SrGeP2O8 (C2/m) by vdW-DF3-opt1 -> volume 12 Å³ per atom; vs experiment: SrGeP2O8 (C2/c): volume 12.17 Å³/atom (293 K, diffraction)
Bi$_{2}$Be$_{2}$LiNa (P$\bar{3}$m1) by optB86b-vdW -> volume 21 Å³ per atom
Cd$_{2}$AuNi (R3m) by DFT-PBEsol -> volume 17 Å³ per atom
NbNi2Zn (P4/mmm) by DFT-PBEsol -> volume 13 Å³ per atom